In4AlP5 (space group Imm2, #44), -1.6% (100) biaxial strain
functional: PBE
unit-cell edge length a: 4.188 Å
cell parameter along the b axis: 20.39 Å
cell parameter along the c axis: 5.762 Å
ρ: 4.326 g/cm³
average nearest-neighbor distance ⟨d_NN⟩: 2.477 Å
shortest In–neighbor distance in the first coordination shell: 2.542 Å

InGaAl2N4 (space group Pm, #6)
functional: PBE
remark: doubtful: it includes the strain energy of another functional's geometry
formation enthalpy: -0.84 eV per atom

InSc3O6 (space group Cm, #8)
functional: vdW-DF2
formation enthalpy: -3.29 eV per atom

Zr3GeO8 (space group P2/m)
functional: rigid-ion Morse (force field)
min. optical phonon freq. at Γ (imag. as negative): -26.78 cm-1

Ga2AlAs3 (space group P63mc, #186)
functional: PBE
calculated band gap: 0.78 eV

Zn2SSe (space group P3m1, #156), -1.5% (0001) biaxial strain
functional: LDA
calculated E_g (direct): 1.482 eV

Al2B3N5 (space group C2, #5)
functional: PBEsol
unit-cell edge length a: 8.591 Å
cell parameter along the b axis: 3.959 Å
cell parameter along the c axis: 6.076 Å
ρ: 3.447 g/cm³
average nearest-neighbor distance ⟨d_NN⟩: 1.641 Å
β (conventional cell): 133.2 °

HfZrTiN3 (space group Imm2, #44)
functional: PET-OMAD-S (machine-learned potential)
cell volume per atom: 10.9 Å³/atom

Fe4Co3Ni (space group I4/mmm)
functional: EAM (force field)
bulk modulus: 172 GPa

Sn5Ge6Si3 (space group R3m)
functional: PBEsol
cell volume per atom: 26.2 Å³/atom

Sr3Mn4Al4 (space group I-43m, #217)
functional: PBE
net spin moment: 0.93 Bohr magnetons per atom

Mg2SnSiN4 (space group I-4, #82), -1.5% (100) biaxial strain
functional: PBEsol
CBM effective mass: 0.26 m_0

CSi3 (space group P3m1, #156)
functional: r²SCAN
stiffness matrix element C13: 67.93 GPa
stiffness matrix element C33: 345.9 GPa
stiffness matrix element C44: 78.17 GPa
ν_H: 0.241
empirical Vickers hardness estimate: 11.31 GPa
polycrystalline longitudinal sound velocity: 8.993 km/s

NiAuIn (space group P63/mmc), on the lattice of NiCoIn
functional: PW91
net spin moment: 0.00 Bohr magnetons per atom

NbSSe (space group P-6m2, #187)
functional: MS2
calculated band gap: 0.00 eV

CaAgOF (space group P4/nmm), on the lattice of PbAgOF
functional: PBE0@PBE
calculated E_g (direct): 1.938 eV

Ni3AuIn2 (space group I4mm)
functional: SevenNet-0 (machine-learned potential)
cell volume per atom: 16.3 Å³/atom

LuAlN2 (space group P4/mmm, #123)
functional: GW (G0W0 from PBE)
remark: doubtful
calculated band gap: 0.00 eV

tin disulfide, sheet, at the lattice parameters of WS2
functional: LDA
average nearest-neighbor distance ⟨d_NN⟩: 2.529 Å
height difference Δz between the highest and lowest atoms: 3.539 Å
average of the 6 shortest interatomic distances from the Sn site: 2.529 Å

CoAuCu2Sn4 (space group P2/m), -2% biaxial strain in the (001) plane
functional: PBEsol
average DOS within approximately ±0.2 eV of the Fermi level: 0.500 states/eV per atom
strain-induced change in total energy: 7.439 meV/atom
avg. in-plane stress (+ = tension): -2.989 GPa

Pb4SSe2Te (space group Pmm2, #25)
functional: MACE-MPA-0 (machine-learned potential)
remark: without LO-TO splitting
highest-frequency Γ mode without LO–TO splitting: 185 cm-1

WMoO6 (space group P21), +2.4% biaxial strain in the (001) plane
functional: PET-MAD-S 1.6 (machine-learned potential)
cell volume per atom: 13.9 Å³/atom

zinc selenide
functional: LDA
unit-cell edge length a: 5.565 Å
ρ: 5.564 g/cm³
average nearest-neighbor distance ⟨d_NN⟩: 2.410 Å
measured: a = 5.668 Å (300 K), density = 5.27 g/cm³ (300 K)

Pb11Bi (space group Pmm2, #25)
functional: PBEsol
remark: doubtful
average DOS within approximately ±0.4 eV of the Fermi level: 0.464 states/eV per atom

Ca3PF3 (space group Pm-3m, #221)
functional: PBEsol
stiffness matrix element C44: 28.29 GPa
ν_H: 0.216
polycrystalline longitudinal sound velocity: 6.367 km/s
speed of sound (shear waves, polycrystal): 3.833 km/s
Θ_D (elastic): 461.7 K

CoPt3GeSi3 (space group Pm, #6), -1% (010) biaxial strain
functional: r2SCAN+rVV10
cell volume per atom: 14.3 Å³/atom

SrSnPb2 (space group P4/mmm, #123), external pressure of 1.5 GPa
functional: r²SCAN
cell volume per atom: 29.4 Å³/atom

B2 ruthenium aluminide, external pressure of 12 GPa
functional: PET-OMat-S (machine-learned potential)
cell volume per atom: 12.8 Å³/atom
measured: RuAl (Pm-3m) at ambient pressure: volume = 13.39 Å³/atom (diffraction)

Sn9Si7 (space group Cmm2, #35), +0.8% (001) biaxial strain
functional: LDA
average DOS within approximately ±0.4 eV of the Fermi level: 0.089 states/eV per atom

Ge2SeTe (space group Cm, #8)
functional: GLLB-SC
remark: doubtful
reciprocal of the direction-averaged inverse hole effective mass: 0.254 m_0

BaPbTi2O6 (space group Pmm2, #25), sheared by +4.5% between the [001] and [010] axes
functional: PBE
remark: doubtful
reciprocal of the direction-averaged inverse hole effective mass: 1.067 m_0

Pb3S2Se (space group P2/m, #10)
functional: PET-OMat-S (machine-learned potential)
bulk modulus: 50 GPa